Relaxed structures from a DFT study of interstitial Cl in BN (F-43m)

They can include metastable forms and reference structures, such as a clean host or a free molecule. Learned potentials proposed many of the starting structures, and made any amorphous part.

A periodic cell (B64ClN64, charge -1), relaxed in r2SCAN with forces of up to 0.46 eV/Å left:
129
Lattice="-7.2194 0 7.2194 0 7.2194 7.2194 -7.2194 7.2194 0" pbc="T T T"
B -5.387 5.387 0.207
B -7.254 7.255 0.176
B -7.228 5.397 1.837
B -5.396 7.232 1.836
N -2.703 2.704 2.686
N -4.501 4.503 2.712
N -6.31 6.313 2.719
N -8.119 8.12 2.706
B -3.512 0.039 3.535
B -0.039 3.511 3.536
B -5.39 1.853 3.558
B -7.213 3.599 3.616
B -3.604 3.603 3.604
B -9.02 5.413 3.611
B -5.405 5.407 3.613
B -1.852 5.39 3.558
B -7.217 7.218 3.611
B -3.598 7.214 3.615
B -9.017 9.017 3.602
B -5.412 9.021 3.61
N -4.489 2.72 4.501
N -6.31 4.507 4.514
N -2.721 4.489 4.499
N -8.116 6.315 4.513
N -4.504 6.31 4.514
N -9.885 8.147 4.495
N -6.313 8.117 4.513
N -8.148 9.884 4.496
B -5.131 0.239 5.19
B -0.24 5.13 5.186
B -7.175 1.797 5.402
B -5.399 3.604 5.412
B -7.215 5.41 5.416
B -3.604 5.399 5.414
B -10.81 5.456 5.393
B -9.014 7.229 5.412
B -5.408 7.215 5.415
B -1.793 7.177 5.403
B -10.793 9.045 5.416
B -7.227 9.015 5.412
B -9.044 10.796 5.415
B -5.456 10.811 5.392
N -6.3 2.704 6.318
N -8.115 4.508 6.313
N -4.506 4.505 6.319
N -9.914 6.325 6.318
N -6.309 6.311 6.316
N -2.703 6.303 6.316
N -8.117 8.119 6.322
N -4.506 8.117 6.312
N -11.679 8.161 6.325
N -9.922 9.924 6.321
N -6.322 9.914 6.319
N -8.16 11.681 6.325
B -7.211 3.602 7.216
B -9.023 5.414 7.214
B -5.406 5.408 7.224
B -10.817 7.214 7.234
B -7.215 7.215 7.221
B -3.6 7.213 7.216
B -12.628 9.024 7.234
B -9.021 9.021 7.227
B -5.413 9.022 7.215
B -10.822 10.825 7.23
B -7.212 10.818 7.233
B -9.023 12.632 7.234
N -8.118 2.696 8.101
N -9.927 4.507 8.103
N -6.309 4.503 8.119
N -8.121 6.314 8.116
N -4.503 6.312 8.12
N -9.917 8.123 8.131
N -6.313 8.121 8.117
N -2.696 8.12 8.102
N -11.722 9.928 8.13
N -8.122 9.919 8.129
N -4.507 9.931 8.1
N -9.924 11.724 8.131
N -11.665 6.314 8.2
N -13.534 8.18 8.193
N -6.311 11.664 8.201
N -8.177 13.535 8.194
B -9.03 3.598 8.993
B -10.805 5.413 9.041
B -7.221 5.403 9.014
B -9.02 7.214 9.029
B -5.403 7.222 9.016
B -14.429 9.031 9.035
B -10.821 9.025 9.036
B -7.214 9.021 9.028
B -3.598 9.034 8.991
B -12.627 10.828 9.038
B -9.023 10.822 9.037
B -5.411 10.806 9.043
B -10.826 12.63 9.037
B -9.03 14.43 9.034
N -8.145 4.482 9.881
N -9.934 6.307 9.914
N -6.319 6.318 9.889
N -11.717 8.123 9.947
N -8.118 8.119 9.926
N -4.48 8.148 9.879
N -13.538 9.895 9.9
N -9.924 9.925 9.938
N -6.306 9.935 9.914
N -11.735 11.738 9.943
N -8.122 11.719 9.947
N -9.893 13.54 9.9
B -7.196 7.198 10.816
B -9.015 9.017 10.834
B -10.837 10.838 10.836
B -5.468 5.468 10.867
N -8.232 6.254 11.638
N -6.252 8.235 11.641
N -13.645 11.523 11.61
N -11.523 13.646 11.611
N -9.914 8.112 11.735
N -11.73 9.919 11.733
N -8.112 9.918 11.735
N -9.919 11.731 11.732
B -10.822 9.019 12.628
B -9.019 10.824 12.63
Cl -13.389 13.386 12.655
N -8.076 8.079 13.522
N -9.919 9.919 13.523
N -11.758 11.758 13.531
N -13.549 13.544 14.166
B -9.007 9.007 14.417
B -10.833 10.837 14.416

A periodic cell (B64ClN64, charge +1), relaxed in r2SCAN with forces of up to 0.35 eV/Å left:
129
Lattice="-7.2194 0 7.2194 0 7.2194 7.2194 -7.2194 7.2194 0" pbc="T T T"
B -1.798 0.01 1.79
B -3.607 1.809 1.807
B -5.404 3.587 1.82
B -3.608 5.414 1.811
B -5.332 7.22 1.891
N -2.707 2.712 2.702
N -4.513 4.509 2.708
N -6.316 6.316 2.703
N -8.096 8.133 2.693
B -3.612 0.014 3.611
B -5.416 1.809 3.617
B -1.81 1.811 3.606
B -7.22 3.627 3.606
B -3.614 3.607 3.61
B -9.023 5.434 3.611
B -5.412 5.414 3.615
B -1.817 5.411 3.601
B -7.213 7.226 3.612
N -4.519 2.712 4.514
N -6.318 4.53 4.504
N -2.716 4.506 4.505
N -8.122 6.334 4.507
N -4.516 6.319 4.508
N -9.931 8.13 4.509
N -6.312 8.13 4.51
N -8.126 9.924 4.503
B -0.023 5.325 5.348
B -1.884 7.208 5.34
B -5.431 0.008 5.423
B -3.618 1.811 5.413
B -5.413 3.645 5.411
B -1.825 3.584 5.398
B -9.036 3.653 5.406
B -10.831 5.434 5.419
B -7.22 5.434 5.412
B -3.623 5.411 5.406
B -9.027 7.232 5.415
B -5.415 7.223 5.414
B -7.223 9.024 5.412
B -5.415 10.828 5.416
N -6.305 2.781 6.31
N -8.13 4.542 6.311
N -4.51 4.529 6.313
N -9.934 6.334 6.318
N -6.318 6.33 6.315
N -2.722 6.303 6.306
N -11.748 8.132 6.344
N -8.125 8.129 6.315
N -4.511 8.128 6.311
N -9.937 9.923 6.314
N -6.316 9.924 6.313
N -8.144 11.686 6.296
B -10.837 3.627 7.223
B -3.6 3.634 7.22
B -7.219 3.665 7.223
B -1.874 5.326 7.2
B -9.03 5.434 7.222
B -5.413 5.434 7.22
B -10.83 7.226 7.23
B -7.222 7.228 7.221
B -3.615 7.221 7.21
B -9.03 9.024 7.22
B -5.413 9.023 7.221
B -7.223 10.799 7.219
B -5.371 12.558 7.239
B -7.276 13.764 7.159
Cl -7.155 0.9 7.291
B -12.504 9.138 7.269
N -8.132 2.783 8.137
N -9.936 4.53 8.122
N -6.311 4.544 8.13
N -11.737 6.316 8.125
N -8.125 6.329 8.122
N -4.51 6.332 8.12
N -9.931 8.13 8.128
N -6.318 8.128 8.122
N -2.697 8.127 8.098
N -8.127 9.924 8.123
N -4.507 9.924 8.122
N -11.67 10.003 8.143
N -9.946 11.719 8.12
N -6.306 11.693 8.134
N -8.188 13.345 8.147
N -13.244 8.326 8.417
B -9.032 3.644 9.029
B -5.398 3.665 9.044
B -7.223 5.434 9.03
B -3.61 5.434 9.024
B -9.028 7.223 9.028
B -5.416 7.231 9.026
B -10.803 9.046 9.045
B -7.221 9.023 9.029
B -9.026 10.828 9.027
B -7.204 12.559 9.07
B -14.393 9.139 9.159
N -8.127 4.529 9.93
N -9.932 6.318 9.924
N -6.32 6.332 9.93
N -8.129 8.128 9.929
N -4.513 8.129 9.928
N -9.923 9.947 9.93
N -6.318 9.923 9.933
N -8.121 11.724 9.939
N -11.723 11.767 9.936
N -9.919 13.557 9.918
N -11.683 8.133 9.976
N -13.516 10.004 9.99
B -7.222 3.633 10.842
B -5.417 5.434 10.831
B -10.828 7.227 10.833
B -7.232 7.221 10.828
B -9.039 9.039 10.814
B -10.827 10.854 10.834
B -12.616 9.046 10.859
N -8.134 6.303 11.719
N -9.968 8.128 11.691
N -6.343 8.127 11.744
N -11.73 9.947 11.736
N -8.139 9.982 11.689
N -13.539 11.72 11.712
N -9.933 11.763 11.727
N -11.741 13.557 11.74
B -7.269 9.096 12.538
B -10.848 9.039 12.622
N -8.375 8.253 13.288
N -9.972 9.983 13.52
N -11.72 11.725 13.539
N -13.51 13.344 13.469
B -9.125 9.098 14.394

A periodic cell (B64ClN64, charge +3), relaxed in r2SCAN with forces of up to 0.75 eV/Å left:
129
Lattice="-7.2194 0 7.2194 0 7.2194 7.2194 -7.2194 7.2194 0" pbc="T T T"
B -1.802 1.812 0.014
B -3.563 3.586 0.024
B -0.032 0.065 0.054
B -1.806 0.014 1.809
B -3.605 1.805 1.805
B -0.005 1.807 1.81
B -5.404 3.603 1.806
B -1.803 3.598 1.801
B -7.208 5.425 1.811
N -2.709 2.703 2.704
N -4.512 4.511 2.698
N -6.305 6.324 2.702
N -8.116 8.123 2.703
B -1.894 5.397 3.545
B -3.579 0.019 3.59
B -5.407 1.808 3.602
B -1.807 1.8 3.596
B -7.205 3.614 3.608
B -3.636 3.596 3.592
B -0.031 3.558 3.552
B -9.001 5.42 3.606
B -5.412 5.414 3.608
B -7.208 7.22 3.61
B -3.61 7.22 3.61
N -4.513 2.701 4.508
N -6.309 4.514 4.51
N -2.75 4.497 4.491
N -8.108 6.321 4.508
N -4.514 6.322 4.508
N -9.914 8.123 4.509
N -6.306 8.127 4.505
N -8.129 9.929 4.508
B -5.301 0.131 5.432
B -7.209 1.814 5.418
B -3.59 1.817 5.405
B -1.906 3.547 5.393
B -8.999 3.608 5.417
B -5.413 3.611 5.41
B -10.763 5.416 5.417
B -7.207 5.417 5.413
B -3.645 5.417 5.412
B -0.765 5.424 5.408
B -9 7.224 5.41
B -5.413 7.222 5.416
B -1.892 7.285 5.435
B -7.211 9.017 5.404
N -6.306 2.706 6.321
N -8.107 4.511 6.319
N -4.514 4.511 6.318
N -9.894 6.327 6.323
N -6.309 6.319 6.316
N -2.749 6.337 6.329
N -8.104 8.13 6.313
N -4.511 8.13 6.319
N -11.662 8.176 6.334
N -9.944 9.907 6.315
N -6.3 9.939 6.293
N -8.343 11.672 6.364
B -5.386 1.836 7.223
B -7.209 3.612 7.218
B -3.614 3.612 7.218
B -8.998 5.413 7.222
B -5.413 5.419 7.219
B -10.769 7.239 7.233
B -7.205 7.22 7.216
B -3.635 7.237 7.235
B -9.005 9.025 7.214
B -5.403 9.02 7.226
B -7.214 10.827 7.217
B -1.904 5.438 7.28
B -12.493 5.436 7.365
N -8.113 2.705 8.124
N -9.906 4.51 8.128
N -6.307 4.509 8.126
N -8.103 6.318 8.127
N -4.513 6.32 8.128
N -13.505 8.146 8.145
N -9.889 8.133 8.13
N -6.308 8.125 8.122
N -2.709 8.124 8.124
N -11.714 9.93 8.123
N -8.102 9.936 8.114
N -4.503 9.928 8.12
N -9.942 11.734 8.142
N -6.302 11.757 8.107
N -8.123 13.539 8.113
N -11.654 6.34 8.179
B -5.389 3.607 8.998
B -10.801 5.407 9.041
B -7.211 5.41 9.016
B -3.59 5.425 9.013
B -9.002 7.219 9.022
B -5.406 7.227 9.021
B -10.803 9.027 9.023
B -7.203 9.026 9.021
B -9.004 10.835 9.024
B -12.603 7.231 9.054
N -8.126 4.511 9.927
N -9.935 6.32 9.909
N -6.305 6.299 9.939
N -11.71 8.124 9.928
N -8.099 8.12 9.931
N -4.506 8.12 9.928
N -13.511 9.902 9.902
N -9.891 9.923 9.919
N -6.308 9.927 9.923
N -11.667 11.72 9.882
N -8.105 11.737 9.919
N -9.914 13.541 9.924
B -5.308 5.4 10.704
B -7.208 7.22 10.826
B -12.606 8.997 10.82
B -9.001 9.027 10.829
B -10.77 10.819 10.813
N -13.309 11.5 11.476
N -8.299 6.372 11.669
N -9.934 8.14 11.732
N -11.656 9.875 11.714
N -8.104 9.925 11.733
N -9.896 11.729 11.726
N -11.7 13.536 11.746
N -6.306 8.11 11.75
B -10.801 9.009 12.643
B -12.499 10.683 12.615
Cl -13.601 12.545 12.733
N -8.123 8.121 13.537
N -9.907 9.92 13.541
N -11.654 11.733 13.548
N -13.297 13.806 13.771

A periodic cell (B64ClN64, net moment 1 μB), relaxed in r2SCAN with forces of up to 0.99 eV/Å left:
129
Lattice="-7.2194 0 7.2194 0 7.2194 7.2194 -7.2194 7.2194 0" pbc="T T T"
B -3.602 1.808 1.806
B -5.406 3.591 1.818
B -3.609 5.42 1.811
N -2.705 2.713 2.704
N -4.511 4.512 2.71
N -6.314 6.318 2.707
N -8.099 8.13 2.692
B -3.611 0.008 3.612
B -5.417 1.808 3.621
B -1.805 1.808 3.603
B -7.222 3.63 3.603
B -3.611 3.611 3.612
B -9.024 5.43 3.609
B -5.412 5.42 3.613
B -1.809 5.42 3.611
B -7.212 7.226 3.605
N -4.517 2.714 4.516
N -6.317 4.533 4.506
N -2.711 4.511 4.51
N -8.122 6.333 4.506
N -4.513 6.323 4.511
N -9.93 8.128 4.51
N -6.312 8.13 4.508
N -8.125 9.923 4.504
B -3.62 1.808 5.418
B -5.413 3.645 5.414
B -1.817 3.589 5.406
B -9.041 3.656 5.401
B -10.832 5.429 5.419
B -7.22 5.435 5.411
B -3.613 5.421 5.413
B -9.027 7.23 5.415
B -5.412 7.228 5.413
B -7.22 9.025 5.411
B -7.22 12.568 5.368
N -6.311 2.781 6.31
N -8.131 4.543 6.309
N -4.507 4.532 6.315
N -9.934 6.333 6.318
N -6.316 6.331 6.316
N -2.71 6.317 6.314
N -11.749 8.13 6.341
N -8.124 8.129 6.316
N -4.509 8.131 6.311
N -9.936 9.923 6.315
N -6.315 9.922 6.314
N -8.136 11.686 6.304
Cl -7.22 0.811 7.224
B -10.839 3.63 7.22
B -3.603 3.629 7.224
B -7.22 3.659 7.222
B -9.031 5.434 7.221
B -5.41 5.434 7.222
B -10.837 7.226 7.23
B -7.221 7.229 7.221
B -3.604 7.225 7.212
B -9.031 9.026 7.222
B -5.411 9.026 7.22
B -7.221 10.804 7.222
B -9.073 12.568 7.222
B -5.366 12.567 7.222
B -7.253 13.699 7.187
B -12.537 9.116 7.277
N -8.131 2.782 8.13
N -9.934 4.532 8.124
N -6.311 4.543 8.13
N -11.733 6.317 8.126
N -8.125 6.331 8.124
N -4.507 6.333 8.121
N -9.932 8.13 8.128
N -6.317 8.129 8.123
N -2.694 8.13 8.098
N -8.127 9.922 8.126
N -4.506 9.924 8.124
N -11.68 9.996 8.137
N -9.952 11.712 8.12
N -6.305 11.69 8.135
N -8.203 13.315 8.207
N -13.268 8.329 8.392
B -9.028 3.644 9.029
B -5.401 3.656 9.042
B -7.221 5.434 9.032
B -3.609 5.428 9.025
B -9.029 7.227 9.03
B -5.414 7.23 9.028
B -10.815 9.044 9.042
B -7.221 9.025 9.032
B -9.029 10.829 9.029
B -9.005 14.428 9.005
B -12.576 7.232 9.085
B -14.385 9.117 9.125
B -7.22 12.567 9.076
N -8.125 4.532 9.933
N -9.929 6.322 9.928
N -6.319 6.333 9.933
N -8.129 8.131 9.931
N -4.511 8.128 9.929
N -9.929 9.944 9.927
N -6.316 9.924 9.935
N -11.726 11.762 9.934
N -9.924 13.554 9.923
N -11.689 8.129 9.971
N -13.523 9.997 9.98
N -8.121 11.712 9.951
B -7.219 3.63 10.839
B -5.418 5.429 10.833
B -10.83 7.232 10.832
B -7.23 7.226 10.837
B -12.62 9.044 10.847
B -9.042 9.045 10.814
B -10.83 10.852 10.831
N -8.127 6.317 11.73
N -9.971 8.131 11.689
N -6.343 8.131 11.747
N -11.733 9.944 11.731
N -8.139 9.998 11.677
N -13.539 11.712 11.708
N -9.935 11.763 11.725
N -11.737 13.553 11.736
B -7.279 9.117 12.537
B -9.082 7.234 12.58
B -10.848 9.045 12.619
B -12.632 10.828 12.633
B -12.656 14.426 12.655
N -8.397 8.341 13.263
N -9.983 9.998 13.522
N -11.709 11.713 13.539
N -13.452 13.316 13.456
B -9.126 9.117 14.383

A periodic cell (B64ClN64, charge +2, net moment 1 μB), relaxed in r2SCAN with forces of up to 1.05 eV/Å left:
129
Lattice="-7.2194 0 7.2194 0 7.2194 7.2194 -7.2194 7.2194 0" pbc="T T T"
B -1.802 1.811 0.012
B -0.021 0.068 0.064
B -1.803 0.011 1.811
B -3.606 1.806 1.806
B -5.406 3.605 1.805
B -1.802 3.6 1.8
B -7.21 5.423 1.81
N -2.707 2.704 2.703
N -4.513 4.51 2.697
N -6.307 6.324 2.701
N -8.113 8.126 2.702
B -0.024 3.551 3.549
B -1.897 5.396 3.546
B -5.407 1.804 3.605
B -1.803 1.8 3.6
B -7.204 3.612 3.611
B -3.636 3.594 3.593
B -9 5.42 3.607
B -5.414 5.414 3.607
B -10.791 7.235 3.597
B -7.21 7.221 3.609
B -3.612 7.221 3.61
N -4.514 2.7 4.507
N -6.308 4.513 4.51
N -2.751 4.496 4.492
N -8.105 6.321 4.508
N -4.515 6.321 4.508
N -9.908 8.128 4.507
N -6.307 8.127 4.505
N -8.127 9.931 4.508
B -7.21 1.812 5.421
B -1.902 3.547 5.396
B -9 3.608 5.418
B -5.413 3.608 5.412
B -10.764 5.415 5.417
B -7.207 5.416 5.415
B -3.644 5.415 5.413
B -0.753 5.418 5.409
B -9 7.224 5.412
B -5.413 7.223 5.416
B -12.519 7.348 5.439
B -1.894 7.282 5.436
B -10.806 9.036 5.411
B -7.213 9.02 5.407
N -6.307 2.705 6.321
N -8.105 4.511 6.317
N -4.515 4.511 6.317
N -9.894 6.325 6.322
N -6.307 6.319 6.316
N -2.75 6.335 6.331
N -8.104 8.128 6.313
N -4.512 8.131 6.319
N -11.66 8.175 6.331
N -9.942 9.908 6.315
N -6.305 9.942 6.292
N -8.332 11.673 6.363
B -10.784 3.595 7.237
B -7.21 3.611 7.221
B -3.613 3.61 7.221
B -9 5.413 7.223
B -5.413 5.418 7.222
B -10.77 7.237 7.234
B -7.205 7.22 7.219
B -3.634 7.238 7.237
B -9.004 9.025 7.216
B -5.405 9.026 7.226
B -12.607 9.051 7.228
B -7.213 10.831 7.216
B -1.899 5.435 7.281
B -12.506 5.439 7.356
N -8.112 2.705 8.123
N -9.905 4.509 8.128
N -6.307 4.509 8.125
N -8.104 6.317 8.125
N -4.513 6.321 8.128
N -9.89 8.131 8.129
N -6.308 8.125 8.122
N -2.707 8.126 8.124
N -13.515 8.151 8.149
N -11.713 9.928 8.122
N -8.103 9.934 8.114
N -4.503 9.93 8.119
N -9.939 11.734 8.139
N -6.304 11.758 8.104
N -8.123 13.538 8.114
N -11.656 6.335 8.175
B -10.803 5.41 9.039
B -7.212 5.409 9.019
B -9.003 7.219 9.023
B -5.407 7.226 9.026
B -14.434 9.027 9.027
B -10.802 9.026 9.025
B -7.203 9.026 9.025
B -12.608 10.823 9.001
B -9.003 10.834 9.026
B -10.807 12.64 9.015
B -12.607 7.23 9.051
N -8.126 4.511 9.927
N -9.938 6.319 9.908
N -6.307 6.296 9.94
N -11.711 8.124 9.926
N -8.101 8.117 9.931
N -4.505 8.12 9.928
N -13.516 9.902 9.901
N -9.891 9.921 9.918
N -6.308 9.926 9.923
N -11.663 11.719 9.877
N -8.104 11.736 9.92
N -9.908 13.541 9.919
B -12.524 12.613 10.707
B -7.211 7.217 10.831
B -12.608 9 10.821
B -9.002 9.028 10.832
B -10.771 10.818 10.815
N -13.324 11.489 11.476
N -8.311 6.367 11.67
N -9.935 8.14 11.731
N -11.66 9.878 11.714
N -8.104 9.924 11.732
N -9.894 11.728 11.724
N -11.674 13.542 11.728
N -6.307 8.107 11.753
B -10.804 9.013 12.641
B -12.512 10.698 12.613
Cl -13.597 12.601 12.691
N -8.124 8.119 13.536
N -9.905 9.919 13.538
N -11.655 11.724 13.546
N -13.312 13.802 13.787

A periodic cell (B64ClN64, charge +2, net moment 1 μB), relaxed in r2SCAN with forces of up to 0.53 eV/Å left:
129
Lattice="-7.2194 0 7.2194 0 7.2194 7.2194 -7.2194 7.2194 0" pbc="T T T"
B -5.416 7.217 1.81
N -2.69 2.73 1.905
N -4.52 4.512 2.719
N -6.32 6.312 2.711
N -8.116 8.113 2.72
Cl -2.873 2.533 3.341
B -5.45 5.439 3.632
B -1.822 5.421 3.611
B -7.191 7.183 3.632
B -3.617 7.221 3.615
B -5.413 9.017 3.614
B -7.212 10.809 3.612
B -3.85 3.878 3.894
B -8.749 8.788 3.895
N -6.329 4.517 4.529
N -8.117 6.304 4.527
N -4.524 6.317 4.524
N -6.314 8.109 4.525
N -4.613 2.745 4.63
N -2.733 4.582 4.595
N -9.888 8.022 4.629
N -8.049 9.901 4.6
B -7.221 5.413 5.426
B -0.005 5.409 5.413
B -5.42 7.212 5.424
B -1.807 7.206 5.402
B -3.619 9.015 5.401
B -5.426 10.827 5.4
B -5.478 3.626 5.495
B -3.627 5.46 5.479
B -9.004 7.156 5.495
B -10.847 9.007 5.52
B -7.171 9.007 5.479
B -9.017 10.837 5.482
N -6.329 2.701 6.33
N -8.119 4.515 6.306
N -9.933 6.304 6.329
N -6.32 6.312 6.328
N -2.71 6.313 6.322
N -11.744 8.108 6.345
N -4.525 8.109 6.304
N -9.929 9.924 6.345
N -6.32 9.925 6.32
N -8.12 11.73 6.335
N -4.53 4.524 6.352
N -8.11 8.104 6.352
B -7.193 3.613 7.19
B -9.019 5.44 7.191
B -5.426 5.419 7.244
B -10.831 7.208 7.242
B -7.214 7.207 7.242
B -3.622 7.178 7.184
B -12.645 9.02 7.241
B -5.457 9.013 7.182
B -10.84 10.836 7.249
B -7.221 10.823 7.234
B -9.026 12.632 7.234
B -5.423 12.631 7.215
B -7.22 14.429 7.213
B -9.019 9.012 7.251
N -8.053 2.697 8.033
N -9.938 4.577 8.035
N -2.702 8.048 8.024
N -4.588 9.931 8.02
N -6.322 4.508 8.127
N -11.742 6.309 8.127
N -8.124 6.31 8.127
N -4.517 6.311 8.125
N -13.544 8.11 8.127
N -9.93 8.114 8.134
N -6.323 8.114 8.123
N -11.738 9.923 8.13
N -8.123 9.923 8.133
N -9.928 11.731 8.131
N -6.319 11.729 8.127
N -8.121 13.535 8.128
B -3.707 8.934 8.722
B -8.917 3.709 8.788
B -10.822 5.432 9.016
B -7.22 5.412 9.024
B -9.025 7.215 9.032
B -5.43 7.204 9.018
B -14.419 9.032 9.016
B -10.834 9.02 9.035
B -7.225 9.016 9.029
B -12.636 10.827 9.031
B -9.029 10.825 9.035
B -5.44 10.811 9.015
B -10.836 12.626 9.029
B -7.225 12.626 9.029
B -9.039 14.414 9.016
N -8.162 4.47 9.915
N -9.935 6.309 9.93
N -6.326 6.308 9.925
N -11.738 8.114 9.93
N -8.125 8.118 9.927
N -4.502 8.132 9.886
N -13.541 9.919 9.929
N -9.93 9.921 9.929
N -6.321 9.928 9.93
N -11.737 11.728 9.928
N -8.123 11.729 9.93
N -9.926 13.534 9.927
B -5.421 5.41 10.824
B -7.226 7.213 10.824
B -9.029 9.019 10.829
B -5.443 9.03 10.828
B -10.833 10.824 10.828
B -7.23 10.83 10.837
B -9.024 12.624 10.834
B -10.824 14.409 10.829
N -8.125 6.303 11.72
N -9.93 8.112 11.728
N -6.313 8.116 11.722
N -11.739 9.922 11.726
N -8.122 9.922 11.728
N -13.549 11.727 11.719
N -9.929 11.732 11.726
N -11.738 13.539 11.724
B -5.421 7.214 12.634
B -7.218 9.019 12.623
B -9.024 10.83 12.622
B -10.834 12.633 12.622
N -8.112 8.103 13.503
N -9.929 9.921 13.516
N -11.75 11.742 13.504
N -13.54 13.53 13.53
B -9 8.997 14.368
B -10.855 10.851 14.365

A periodic cell (B64ClN64, net moment 1 μB), relaxed in r2SCAN with forces of up to 0.97 eV/Å left:
129
Lattice="-7.2194 0 7.2194 0 7.2194 7.2194 -7.2194 7.2194 0" pbc="T T T"
Cl -7.218 7.239 0.793
N -2.711 2.711 2.694
N -4.524 4.524 2.695
N -6.317 6.319 2.76
N -8.136 8.138 2.76
B -1.816 1.814 3.626
B -3.618 3.617 3.595
B -9.046 5.41 3.637
B -5.422 5.42 3.626
B -7.227 7.229 3.641
B -5.407 9.048 3.64
N -4.519 2.717 4.493
N -6.324 4.513 4.513
N -2.718 4.518 4.493
N -8.136 6.319 4.523
N -4.516 6.322 4.512
N -9.942 8.132 4.513
N -6.318 8.138 4.525
N -8.133 9.94 4.512
B -3.617 1.815 5.405
B -9.03 3.618 5.412
B -5.421 3.619 5.404
B -1.816 3.616 5.402
B -10.838 5.424 5.413
B -7.227 5.418 5.417
B -3.621 5.419 5.402
B -9.037 7.228 5.416
B -5.418 7.227 5.417
B -7.228 9.039 5.417
N -6.324 2.717 6.3
N -8.128 4.515 6.314
N -4.519 4.518 6.302
N -9.939 6.326 6.314
N -6.323 6.324 6.313
N -2.717 6.32 6.296
N -11.737 8.131 6.299
N -8.131 8.131 6.311
N -4.514 8.129 6.313
N -9.936 9.936 6.302
N -6.324 9.94 6.313
N -8.134 11.739 6.297
B -5.365 1.869 7.215
B -7.218 3.613 7.21
B -3.616 3.619 7.214
B -9.034 5.42 7.213
B -5.418 5.418 7.21
B -1.872 5.364 7.21
B -10.842 7.236 7.21
B -7.228 7.229 7.212
B -3.612 7.217 7.208
B -9.035 9.037 7.209
B -5.42 9.034 7.213
B -7.236 10.842 7.207
N -8.104 2.699 8.112
N -9.937 4.517 8.109
N -6.318 4.517 8.114
N -8.13 6.323 8.108
N -4.516 6.318 8.113
N -11.756 6.351 8.112
N -9.936 8.136 8.111
N -6.323 8.131 8.11
N -2.701 8.105 8.11
N -8.135 9.939 8.111
N -4.517 9.937 8.109
N -11.694 9.98 8.113
N -9.975 11.697 8.113
N -6.348 11.755 8.108
N -13.264 8.409 8.329
N -8.395 13.278 8.297
B -9.03 3.609 9.01
B -5.405 3.634 9.028
B -10.846 5.424 9.01
B -7.227 5.418 9.009
B -3.633 5.407 9.027
B -9.037 7.227 9.007
B -5.417 7.227 9.009
B -10.819 9.048 9.027
B -7.228 9.037 9.008
B -3.609 9.031 9.01
B -9.047 10.821 9.028
B -5.424 10.847 9.008
B -12.539 7.287 9.104
B -14.388 9.133 9.104
B -7.281 12.546 9.095
B -9.128 14.392 9.093
N -8.132 4.512 9.906
N -9.943 6.323 9.905
N -6.321 6.32 9.904
N -8.134 8.133 9.902
N -4.512 8.132 9.904
N -9.935 9.935 9.925
N -6.322 9.944 9.903
N -11.738 11.74 9.925
N -11.68 8.146 9.983
N -13.529 9.993 9.982
N -8.144 11.691 9.974
N -9.985 13.531 9.974
B -7.226 3.627 10.834
B -9.043 5.412 10.793
B -5.418 5.419 10.812
B -10.827 7.229 10.835
B -7.228 7.227 10.785
B -3.625 7.225 10.831
B -9.034 9.037 10.811
B -5.413 9.043 10.792
B -10.835 10.838 10.835
B -7.23 10.831 10.83
N -8.144 6.311 11.671
N -9.957 8.13 11.694
N -6.313 8.142 11.664
N -11.732 9.942 11.742
N -8.128 9.959 11.694
N -13.546 11.716 11.695
N -9.941 11.734 11.742
N -11.714 13.545 11.694
B -7.229 5.371 12.547
B -9.083 7.226 12.548
B -5.376 7.225 12.551
B -10.835 9.031 12.631
B -7.229 9.078 12.552
B -12.642 10.839 12.631
N -8.22 8.203 13.299
N -13.471 13.454 13.297
N -9.929 9.931 13.533
N -11.743 11.743 13.534
B -7.153 7.302 13.68
B -9.013 9.011 14.411
B -10.835 10.837 14.43
B -12.662 12.661 14.41
